DFT results

According to PET-OMAD-S (machine-learned potential), hexagonal C2SiZr [P63mc, #186] has a volume of 13.2 Å³/atom. According to DFT-LDA, tetragonal HfO6Pb2Ti [P4/mmm, #123] (under 5 GPa) has a volume of 12.4 Å³/atom. According to DFT (PBE), tetragonal HfO6SnSr2 [P4/mmm, #123] (under 12 GPa) has a calculated band gap of 4.66 eV. According to r2SCAN+D4, In2SSe2 [P3m1] (at 1.5 GPa) has a calculated smallest direct gap of 0.925 eV. According to DFT (PBEsol), tetragonal C2TaW [P4/mmm, #123] (+0.75% (001) biaxial strain) (remark: doubtful) has an energy relative to the unstrained cell of 3.412 meV/atom. At the rev-vdW-DF2 level, monoclinic CNTaW [Cm, #8] shows a volume of 10.6 Å³/atom. At the DFT (PBEsol) level, rhombohedral ClMn2P [R3m, #160] (remark: doubtful: it includes the strain energy of another functional's geometry) shows a formation energy of -0.27 eV/atom. At the SevenNet-l3i5 (machine-learned potential) level, cubic strontium hafnium oxide [Pm-3m, #221] shows a volume of 14.2 Å³/atom. At the WC level, PdInSn2 [P-3m1] shows a formation energy of -0.29 eV/atom. According to rev-vdW-DF2, hexagonal BrSbTl2 [P-6m2, #187] has a density of 5.938 g/cm³, a mean distance to the nearest neighbour of 3.025 Å, a lattice constant a of 5.444 Å, a lattice constant c of 13.30 Å and a mean distance from the Tl site to its first shell of neighbours of 3.139 Å. According to DFT (PBE), Ni [Fm-3m] (no spin) (remark: doubtful) has a density of states within about 0.4 eV of the Fermi level of 2.104 states/eV per atom. According to HSE06@PBE, trigonal CaCl6PbSn [P312, #149] (+1.2% (0001) biaxial strain) has a calculated band gap of 3.68 eV. According to r2SCAN meta-GGA, infinite-layer CaCuO2 has a bulk modulus of 137 GPa. Measurements on it find a bulk modulus of 96 GPa. According to MACE-MPA-0 (machine-learned potential), YMnSi [P4/nmm] has a formation energy of -0.61 eV/atom. At the DFT (PBEsol) level, monoclinic Al3Ga3In2N8 [Pm, #6] shows a hole mass (harmonic mean over directions) of 0.599 m_e. At the DFT (PBEsol) level, GaN [Fm-3m] (on the lattice of ScN) shows a shear modulus (Hill average) of 63.44 GPa, a Young's modulus (Hill average) of 153.3 GPa, an elastic constant C11 of 103.9 GPa, an elastic constant C12 of 79.46 GPa, an elastic constant C44 of 157.8 GPa and a Poisson's ratio (Hill average) of 0.208. Measurements on unstrained GaN (P63mc) find a shear modulus of 118 GPa and a Poisson's ratio of 0.183 (298 K). Measurements on unstrained GaN (hexagonal, P63mc) find a Young's modulus of 305 GPa (Voigt average of measured single-crystal stiffnesses). At the PBE+D3(BJ) level, trigonal Al2Ga2SSe3 [P3m1, #156] (under 3 GPa) (remark: without LO-TO splitting) shows a highest zone-center phonon frequency of 486 cm-1. According to DFT (PBE), orthorhombic AuNi2Sn [Ama2, #40] (remark: doubtful: it includes the strain energy of another functional's geometry) has a formation energy of -0.01 eV/atom. According to DFT (PBEsol), orthorhombic HfO6Sr2Ti [Pmm2, #25] (shear strain of +1.5% between the [010] and [100] directions) has a mean electron effective mass of 1.50 m_e. According to HSE06 hybrid DFT, rhombohedral BiFeO3 [R3c] (+2.25% biaxial strain in the (0001) plane) has a calculated band gap of 3.21 eV. At the DFT (PBEsol) level, monoclinic Cu2Na2O6Te [C2/m, #12] (uniaxially strained by +0.5% along [001]) shows a largest spin moment on one atom of 0.543 μB, an energy relative to the unstrained cell of 0.086 meV/atom and a uniaxial stress, positive in tension of 0.484 GPa. At the RPBE level, rhombohedral BaTiO3 [R3m] shows a calculated band gap of 2.81 eV. Experimentally, BaTiO3 (P4mm) has a band gap of 3.3 eV (n-type). According to r2SCAN meta-GGA, tetragonal tungsten silicide [I4/mmm, #139] has a density of states within about 0.2 eV of the Fermi level of 0.070 states/eV per atom. According to DFT (PBEsol), orthorhombic BiO6Sn2Ta [Amm2, #38] has a mean electron effective mass of 0.72 m_e.